Computed values

AlSb [P42/mnm], uniaxial [110] strain of -1.5%; PET-MAD-S 1.6+D3(BJ) (machine-learned potential); atomic volume 30.3 Å³ per atom [experiment: unstrained AlSb (F-43m): volume = 28.86 Å³/atom (diffraction)]
CoCuNi [P4mm]; HISS; calculated Eg 0.00 eV
Sc2CoIn [P4/mmm]; PBEsol+DMFT; largest screened d-shell local moment in the paramagnetic phase 0.601 Bohr magnetons; maximum instantaneous local moment of a d shell 1.526 Bohr magnetons; ratio of the quasiparticle effective mass to the band mass 1.788
La2AgIn3 [P3m1], at 6 GPa; HSE; atomic volume 25.5 Å³ per atom
B4YZr [P6/mmm]; OFR2; atomic volume 11.1 Å³ per atom
IrLiSe2 [P-3m1], in the LiIrS2 lattice; GGA-PBEsol (remark: doubtful); ε(0) 22.0
As2CaNi2Sc [P-3m1]; GGA-PBEsol; bulk modulus B0 96 GPa
GdSc4 [I4/mmm]; r²SCAN; atomic volume 26.5 Å³ per atom
2H-CSi [P63mc], uniaxial [0001] strain of -1.5%; vdW-DF2; elastic strain energy 3.871 meV atom⁻¹; uniaxial stress (+ tensile, − compressive) -7.418 GPa
brownmillerite In2O5Sr2 [Ima2], uniaxial [100] strain of -1.6%; SG4; elastic strain energy 1.359 meV atom⁻¹; uniaxial stress (+ tensile, − compressive) -1.617 GPa
Mg2Pd3Sc [P4/mmm], uniaxial [110] strain of +3%; AM05 (remark: doubtful); elastic strain energy 3.980 meV atom⁻¹
B5N4P [I-4]; TASK (remark: doubtful); effective mass of electrons 0.35 m₀
Ba6SSe3Te2 [C2/m]; r²SCAN; atomic volume 38.5 Å³ per atom
hexagonal-diamond Ge, shear strain of +1.5% between the [0001] and [11-20] directions; MACE-MPA-0+D3(BJ) (machine-learned potential) (remark: without LO-TO splitting); highest phonon wavenumber at q = 0 (without LO–TO splitting) 285 cm-1 [experiment: unstrained Ge (4-layer polytype, P63/mmc): highest zone-centre phonon = 299 cm⁻¹ (powder, Raman)]
FeSi-type MnSi, +2.25% biaxial strain parallel to (001); HSE (remark: doubtful; without LO-TO splitting); highest phonon wavenumber at q = 0 (without LO–TO splitting) 393 cm-1 [experiment: unstrained MnSi (P213): highest zone-centre phonon = 452 cm⁻¹ (single crystal, 17 K, Raman scattering)]
CaCd2Sn2Sr [P3m1]; GGA-PBEsol; calculated Eg 0.00 eV
CsHgS2Tl [P2/c]; r²SCAN; mean electronic dielectric constant ε∞ 4.603; mean long-wavelength refractive index 2.145
Sr3YAl8 [P3m1]; vdW-DF-C09; DOS near EF (about ±0.4 eV) 0.550 states/eV per atom
Na3SSe3Ta [Cm]; HSE; effective mass of electrons 0.98 m₀
Co8Pd [I4/mmm]; PET-OMat-S (machine-learned potential) (remark: without LO-TO splitting); highest phonon wavenumber at q = 0 (without LO–TO splitting) 263 cm-1
BaGe2LaSi2 [P-3m1], in the BaLaAl2Ge2 lattice; r²SCAN; ρ0λ along c 31.34 10⁻¹⁶ Ω m²
Cu3O [P-31m]; LDA (VWN); DOS near EF (about ±0.2 eV) 0.232 states/eV per atom
Al3Hf2Zn [R-3m]; GGA-PBEsol; DOS near EF (about ±0.2 eV) 0.419 states/eV per atom
VZnSe2 [P-4m2]; MS-B86bl; DOS near EF (about ±0.4 eV) 0.468 states/eV per atom; maximum local spin moment 2.524 Bohr magnetons
Br3IO2Ru2 [P1], in the Nb2O2IBr3 lattice; HSE; calculated Eg 0.00 eV
GeK2MoN4 [I-4]; HSE; calculated minimum direct band gap 3.651 eV
AsMoPTa [Imm2], in the TaNbAsP lattice; r²SCAN; average nearest-neighbor distance 2.543 Å; mean bond length between the Mo site and its 6 nearest neighbours 2.563 Å
rock-salt TiC [Fm-3m], +1.5% uniaxial strain along [001], other dimensions held; MEAM (force field); elastic strain energy 3.808 meV atom⁻¹; uniaxial stress (+ tensile, − compressive) 7.360 GPa
Al5As2Sb3 [R-3m], -1% biaxial strain parallel to (11-20); r²SCAN; atomic volume 21.1 Å³ per atom
CSi3 [R3m], under 10 GPa pressure; r²SCAN (remark: doubtful: the k-mesh, or the interpolation on it, may be too coarse); atomic volume 13.4 Å³ per atom
Ga5Hf [Cmmm]; vdW-DF3-opt2; ΔHf -0.16 eV per atom
PbS4Si [I-4]; optB88-vdW (remark: doubtful: it relaxed to a cell whose proportions differ from the given one's by over 8%); harmonic mean of the directional hole effective masses 0.580 m₀